First-principles data

r2SCANh run on Bi2 Hf1 O6 Pb1 (R3, rhombohedral) finished: calculated minimum direct energy gap = 3.464 eV
PET-MAD-S 1.6 (machine-learned potential) run on Ba2Au4CuGe3 (P-4m2) finished: bulk modulus K = 71 GPa
LDA run on Nb1 Se3 Te3 Ti2 (P3m1, trigonal), using the Hf₂NbSe₃Te₃ cell parameters finished: D(E) averaged from about 0.2 eV below to about 0.2 eV above EF = 0.667 states/eV per atom
r2SCAN+D3(BJ) run on S2 Sc3 Te1 (P3̄m1, trigonal), -0.75% isotropic strain within the (0001) plane finished: strain perpendicular to the (0001) plane = 0.556 %
GW (G0W0@HSE06) run on ordered Si₀.₂Ge₀.₈ (R3̄m, rhombohedral), under 1.5 GPa finished: calculated minimum direct energy gap = 1.283 eV [experimental value: Si0.2Ge0.8 (hexagonal (lonsdaleite, 2H) random alloy, P63/mmc): band gap 0.57 eV (nanostructure, 4 K, photoluminescence)]
OFR2 run on Bi2 Ca1 Fe1 O6 (R3, rhombohedral) finished: largest single-site spin moment (m_max) = 1.590 Bohr magnetons
HSE12s run on S3 V1 (P1̄, triclinic) finished: largest single-site spin moment (m_max) = 1.387 Bohr magnetons
GW (G0W0@HSE06) run on RbLiMoO₄ (rubidium lithium molybdate) (P6₃, hexagonal) finished: calculated minimum direct energy gap = 7.335 eV
LDA run on Cl5 Mo1 O1 Rb2 (I4mm, tetragonal) (remark: doubtful: the gap is so narrow that the bands may be inverted) finished: effective mass of electrons = 1.63 m_e
r2SCAN+rVV10 run on Mo3VSe3Te5 (P3m1), at 3 GPa finished: a = 3.426 angstrom, lattice parameter c = 26.39 angstrom, crystal density = 7.513 g/cm3, ⟨dNN⟩ = 2.607 angstrom, shortest Se–neighbor distance in the first coordination shell = 2.473 angstrom, distance from selenium to the furthest atom in its first coordination sphere = 2.542 angstrom
GGA-PBEsol run on Co2IrAl4 (R-3m) finished: D(E) averaged from about 0.2 eV below to about 0.2 eV above EF = 0.595 states/eV per atom, GH = 95.12 GPa, E_VRH = 239.7 GPa, elastic modulus C11 = 314.2 GPa, elastic modulus C12 = 110.2 GPa, elastic modulus C13 = 87.25 GPa
HSE06 run on MgMnTeO6 (P312), at 4 GPa (remark: not the ground state) finished: net magnetic moment μ = 0.33 μ_B/atom
PET-MAD-S 1.6 (machine-learned potential) run on Ni2 Sc1 Si3 (I4/mmm, tetragonal), +3% [100] uniaxial strain finished: volume per atom = 14.3 A^3/atom
r²SCAN run on Ag3 Ti4 (I4/mmm, tetragonal) finished: D(E) averaged from about 0.2 eV below to about 0.2 eV above EF = 0.521 states/eV per atom
GGA-PBEsol run on Au5 Cr1 (Cmmm, orthorhombic), -3.6% [010] uniaxial strain finished: a = 4.142 angstrom, unit-cell parameter b = 11.82 angstrom, lattice parameter c = 4.123 angstrom, crystal density = 17.05 g/cm3, ⟨dNN⟩ = 2.827 angstrom, shortest Au–neighbor distance in the first coordination shell = 2.824 angstrom
GGA-PBEsol run on Fe2 Mn1 Pd5 Pt2 (P4mm, tetragonal), -2.4% isotropic strain within the (001) plane finished: a = 2.671 angstrom, lattice parameter c = 19.30 angstrom, crystal density = 13.14 g/cm3, ⟨dNN⟩ = 2.635 angstrom, shortest Fe–neighbor distance in the first coordination shell = 2.611 angstrom, distance from iron to the furthest atom in its first coordination sphere = 2.671 angstrom
HSE06 run on B2 Ba1 Ga2 S7 (R32, rhombohedral) finished: calculated band gap = 2.89 eV
r2SCAN+SOC run on Hg1 Se7 Zn6 (R3m, rhombohedral) finished: formation energy from the elements = -0.75 eV/atom
r²SCAN run on Ni1 Ru2 W3 (P4/mmm, tetragonal) finished: crystal density = 15.81 g/cm3, ⟨dNN⟩ = 2.692 angstrom, a = 2.744 angstrom, lattice parameter c = 11.33 angstrom, avg. NN distance at the Ru site (12 neighbors) = 2.736 angstrom
PET-MAD-S 1.6 (machine-learned potential) run on Hg2SnSiAs4 (I-42m) finished: GH = 25.75 GPa, E_VRH = 67.80 GPa, elastic modulus C11 = 81.78 GPa, elastic modulus C12 = 50.43 GPa, elastic modulus C13 = 50.72 GPa, elastic modulus C33 = 87.43 GPa
SevenNet-0 (machine-learned potential) run on Al3 Co2 Fe2 Si1 (P4/mmm, tetragonal), -1% [001] uniaxial strain finished: E_strain = 0.721 meV per atom, uniaxial tensile stress (negative in compression) = -2.045 GPa
HSE06 run on Li2 Na1 O6 Rh3 (R3̄, rhombohedral) finished: formation energy from the elements = -1.30 eV/atom
GGA-PBEsol run on Mg1 Pb1 Se3 Sn1 (I4mm, tetragonal) finished: volume per atom = 25.6 A^3/atom
HSE06 run on orthorhombic indium monosulfide (Pnnm, orthorhombic) finished: calculated band gap = 1.64 eV [experimental value: band gap 1.9 eV (orthorhombic)]
vdW-DF-C09 run on ordered NaZnAs₀.₅P₀.₅ (P4̄m2, tetragonal) (remark: doubtful: the gap is so narrow that the bands may be inverted) finished: harmonic mean of the directional hole effective masses = 0.063 m_e
GGA-PBEsol run on Ni2 Pt1 Zr5 (P4̄m2, tetragonal) finished: D(E) averaged from about 0.2 eV below to about 0.2 eV above EF = 0.851 states/eV per atom
r²SCAN run on Cd2 Mg1 Te6 Zn3 (Cm, monoclinic), -1.5% isotropic strain within the (010) plane finished: volume per atom = 31.0 A^3/atom
r²SCAN run on ordered Ta₀.₂₅Nb₀.₇₅As₀.₂₅P₀.₇₅ (Cm, monoclinic), under 20 GPa finished: D(E) averaged from about 0.2 eV below to about 0.2 eV above EF = 0.110 states/eV per atom
GGA-PBEsol run on HfTi2SiO8 (Immm) finished: effective mass of electrons = 1.13 m_e
optPBE-vdW run on Cu2 Mg1 Si1 Te4 (Amm2, orthorhombic), using the MgCu₂GeTe₄ cell parameters finished: D(E) averaged from about 0.2 eV below to about 0.2 eV above EF = 0.300 states/eV per atom
SCAN+rVV10 run on Lu2InSi2 (Immm) finished: D(E) averaged from about 0.2 eV below to about 0.2 eV above EF = 0.407 states/eV per atom
HSE06 run on Ir1 Mg1 Sn2 (Cmcm, orthorhombic) finished: D(E) averaged from about 0.2 eV below to about 0.2 eV above EF = 0.222 states/eV per atom